PET-OMat-S (machine-learned potential) predicts that orthorhombic InNiPdSb (Pmn2_1) has a modulus of rigidity (Hill average) of 29.66 GPa, a VRH-averaged elastic modulus E of 80.19 GPa, a Poisson's ratio ν_H in the Hill approximation of 0.352, a polycrystalline longitudinal sound velocity of 3.809 km s⁻¹, a polycrystalline transverse sound velocity of 1.822 km s⁻¹ and a Θ_D (elastic) of 230.0 K.
GGA-PBE gives trigonal Al5N6Sc (P31m) a modulus of rigidity (Hill average) of 98.14 GPa, a VRH-averaged elastic modulus E of 249.6 GPa, a maximum zone-centre vibrational frequency of the computational cell of 738.9 cm⁻¹, a Poisson's ratio ν_H in the Hill approximation of 0.272, a polycrystalline longitudinal sound velocity of 9.806 km s⁻¹ and a polycrystalline transverse sound velocity of 5.488 km s⁻¹.
PET-OMat-S (machine-learned potential) predicts that Ta2NbSi6 (C222) has a modulus of rigidity (Hill average) of 129.0 GPa, a VRH-averaged elastic modulus E of 311.9 GPa, a maximum zone-centre vibrational frequency of the computational cell of 395.0 cm⁻¹ and an energy relative to the composition-weighted average of TaSi2 and NbSi2 in their P6222 forms of -2.955 meV per atom.
PET-OMAD-S (machine-learned potential) gives SnSi5C3Ge3 (Pm) a modulus of rigidity (Hill average) of 70.45 GPa and a VRH-averaged elastic modulus E of 175.1 GPa.
r²SCAN predicts that cubic AlC2Fe6In (Fm-3m) (remark: doubtful) has a modulus of rigidity (Hill average) of 88.38 GPa, a VRH-averaged elastic modulus E of 225.7 GPa, a Poisson's ratio ν_H in the Hill approximation of 0.277, a polycrystalline longitudinal sound velocity of 6.269 km s⁻¹, a polycrystalline transverse sound velocity of 3.483 km s⁻¹ and a Θ_D (elastic) of 512.9 K.
EAM (force field) predicts that cubic AgAl3 (Pm-3m) has a modulus of rigidity (Hill average) of 27.50 GPa, a VRH-averaged elastic modulus E of 75.31 GPa, a ΔH_mix from the Fm-3m end members Ag and Al of -29.72 meV per atom, a Poisson's ratio ν_H in the Hill approximation of 0.369, a polycrystalline longitudinal sound velocity of 5.319 km s⁻¹ and a polycrystalline transverse sound velocity of 2.420 km s⁻¹.
LDA predicts that Sn3SiGe4 (P-43m) has a modulus of rigidity (Hill average) of 41.39 GPa, a VRH-averaged elastic modulus E of 101.4 GPa, an energy relative to the composition-weighted average of SiGe and SnGe in their F-43m forms of 26.72 meV per atom, a Poisson's ratio ν_H in the Hill approximation of 0.225, a calculated Vickers hardness (empirical relation) of 6.250 GPa and a polycrystalline longitudinal sound velocity of 4.599 km s⁻¹.
rigid-ion Morse (force field) predicts that trigonal Mg3O8Si2Zn (P-3m1) has a modulus of rigidity (Hill average) of 46.97 GPa, a VRH-averaged elastic modulus E of 123.8 GPa, a C11 of 142.6 GPa, a C12 of 88.11 GPa, a C13 of 67.30 GPa and a C33 of 332.2 GPa.
PET-OMat-S (machine-learned potential) predicts that monoclinic GePdPtSi (Pm) has a modulus of rigidity (Hill average) of 52.44 GPa, a VRH-averaged elastic modulus E of 139.8 GPa and a Poisson's ratio ν_H in the Hill approximation of 0.333.
GGA-PBE gives zincblende InP (F-43m) a modulus of rigidity (Hill average) of 31.93 GPa, a VRH-averaged elastic modulus E of 81.56 GPa, a C11 of 88.98 GPa, a C12 of 47.03 GPa, a C44 of 42.32 GPa and a Poisson's ratio ν_H in the Hill approximation of 0.277. Experiment gives it a shear modulus of 34.3 GPa (isotropic average of measured elastic constants), a Young's modulus of 89 GPa, a C11 of 102.2 GPa (zinc-blende, single crystal, 298 K, average of three measurements, ultrasound velocity), a C12 of 56.1 GPa (zincblende, 300 K), a C44 of 45.6 GPa and a Poisson's ratio of 0.369 (zincblende, single crystal, 300 K, stress and transverse strain within {111} plane, from measured elastic constants, ultrasonic wave velocities).
EAM (force field) predicts that tetragonal Mo10TaTi (I4/mmm) has a modulus of rigidity (Hill average) of 111.9 GPa, a VRH-averaged elastic modulus E of 290.8 GPa, a maximum zone-centre vibrational frequency of the computational cell of 283.3 cm⁻¹ and an energy relative to the composition-weighted average of TiMo5 and TaMo5 in their P4/mmm forms of 8.804 meV per atom.
GGA-PBE predicts that monoclinic O3SiZn (C2/m) has a modulus of rigidity (Hill average) of 53.43 GPa, a VRH-averaged elastic modulus E of 137.8 GPa, a maximum zone-centre vibrational frequency of the computational cell of 844.9 cm⁻¹, a Poisson's ratio ν_H in the Hill approximation of 0.289, a polycrystalline longitudinal sound velocity of 6.392 km s⁻¹ and a polycrystalline transverse sound velocity of 3.482 km s⁻¹.
PET-OMAD-S (machine-learned potential) gives cubic CdPb3Se4 (Pm-3m) a modulus of rigidity (Hill average) of 23.59 GPa, a VRH-averaged elastic modulus E of 61.30 GPa, a maximum zone-centre vibrational frequency of the computational cell of 97.96 cm⁻¹, a Poisson's ratio ν_H in the Hill approximation of 0.299, a polycrystalline longitudinal sound velocity of 3.194 km s⁻¹ and a polycrystalline transverse sound velocity of 1.710 km s⁻¹.
PET-OMat-S (machine-learned potential) gives monoclinic C5Hf3W3 (Cm) a modulus of rigidity (Hill average) of 160.0 GPa, a VRH-averaged elastic modulus E of 389.0 GPa and a Poisson's ratio ν_H in the Hill approximation of 0.216.
PET-OMat-S+D3(BJ) (machine-learned potential) predicts that cubic CaO6SrTi2 (Fm-3m) has a modulus of rigidity (Hill average) of 109.7 GPa and a VRH-averaged elastic modulus E of 273.0 GPa.
MACE-MPA-0 (machine-learned potential) predicts that monoclinic CaMg2O6W (P2_1/c) has a modulus of rigidity (Hill average) of 65.30 GPa, a VRH-averaged elastic modulus E of 165.7 GPa, a maximum zone-centre vibrational frequency of the computational cell of 797.6 cm⁻¹, an energy relative to the composition-weighted average of Ca3WO6 and Mg3WO6 in their P21/c forms of 41.24 meV per atom, a Poisson's ratio ν_H in the Hill approximation of 0.269 and a polycrystalline longitudinal sound velocity of 6.366 km s⁻¹.
PET-OMat-S (machine-learned potential) gives monoclinic AgAu2Ca3PSb2 (Pm) a modulus of rigidity (Hill average) of 23.39 GPa, a VRH-averaged elastic modulus E of 61.58 GPa, a maximum zone-centre vibrational frequency of the computational cell of 228.3 cm⁻¹ and an energy relative to the composition-weighted average of Ca3Ag3PSb2 and Ca3Au3PSb2 in their P-6 forms of 3.186 meV per atom.
PET-OMat-S (machine-learned potential) gives TaNb2CN2 (P3m1) a modulus of rigidity (Hill average) of 189.8 GPa, a VRH-averaged elastic modulus E of 471.4 GPa, a C11 of 540.4 GPa, a C12 of 169.7 GPa, a C13 of 154.5 GPa and a C33 of 717.5 GPa.
EAM (force field) gives AgAl5 (C2/m) a modulus of rigidity (Hill average) of 27.21 GPa, a VRH-averaged elastic modulus E of 74.21 GPa, a Poisson's ratio ν_H in the Hill approximation of 0.364, a polycrystalline longitudinal sound velocity of 5.611 km s⁻¹, a polycrystalline transverse sound velocity of 2.596 km s⁻¹ and a Θ_D (elastic) of 341.0 K.
MACE-MPA-0 (machine-learned potential) predicts that Sc2InAl3N6 (P3m1) has a modulus of rigidity (Hill average) of 26.12 GPa, a VRH-averaged elastic modulus E of 74.21 GPa, a C11 of 255.2 GPa, a C12 of 117.6 GPa, a C13 of 105.5 GPa and a C33 of 240.5 GPa.
PET-OMat-S+D3(BJ) (machine-learned potential) predicts that monoclinic BeCdHgS4Zn (Cm) has a modulus of rigidity (Hill average) of 22.47 GPa, a VRH-averaged elastic modulus E of 60.62 GPa, a maximum zone-centre vibrational frequency of the computational cell of 576.5 cm⁻¹, an energy relative to the composition-weighted average of CdHgZn2S4 and CdHgBe2S4 in their P3m1 forms of -3.022 meV per atom, a Poisson's ratio ν_H in the Hill approximation of 0.349 and a polycrystalline longitudinal sound velocity of 4.327 km s⁻¹.
PET-OMat-S (machine-learned potential) gives orthorhombic C3Si (Imm2) a modulus of rigidity (Hill average) of 217.8 GPa, a VRH-averaged elastic modulus E of 508.1 GPa, a ΔH_mix from the P63/mmc end members Si and C of 297.3 meV per atom, a Poisson's ratio ν_H in the Hill approximation of 0.167, a calculated Vickers hardness (empirical relation) of 32.88 GPa and a polycrystalline longitudinal sound velocity of 12.91 km s⁻¹.
GGA-PBEsol predicts that rock-salt NaBr (Fm-3m) has a modulus of rigidity (Hill average) of 12.51 GPa, a VRH-averaged elastic modulus E of 31.60 GPa, a C11 of 47.12 GPa, a C12 of 9.74 GPa, a C44 of 9.51 GPa and a Poisson's ratio ν_H in the Hill approximation of 0.263. Experimentally, it has a shear modulus of 11 GPa (cubic, polycrystal, 293 K), a Young's modulus of 28 GPa (cubic, 293 K, polycrystalline average calculated from single-crystal elastic data), a C11 of 38.7 GPa (rock-salt, single crystal, 293 K), a C12 of 10.01 GPa (300 K), a C44 of 9.7 GPa (rock-salt, single crystal, 293 K) and a Poisson's ratio of 0.26 (cubic, polycrystal, 293 K).
PW91 predicts that zincblende AlAs (F-43m) has a modulus of rigidity (Hill average) of 40.19 GPa, a VRH-averaged elastic modulus E of 100.8 GPa, a C11 of 105.0 GPa, a C12 of 49.66 GPa, a C44 of 51.61 GPa and a Poisson's ratio ν_H in the Hill approximation of 0.254. In the lab, it shows a shear modulus of 44 GPa, a Young's modulus of 116 GPa, a C11 of 120.2 GPa, a C12 of 57.2 GPa (zinc blende, 300 K), a C44 of 59.5 GPa (zinc blende, 300 K) and a Poisson's ratio of 0.27.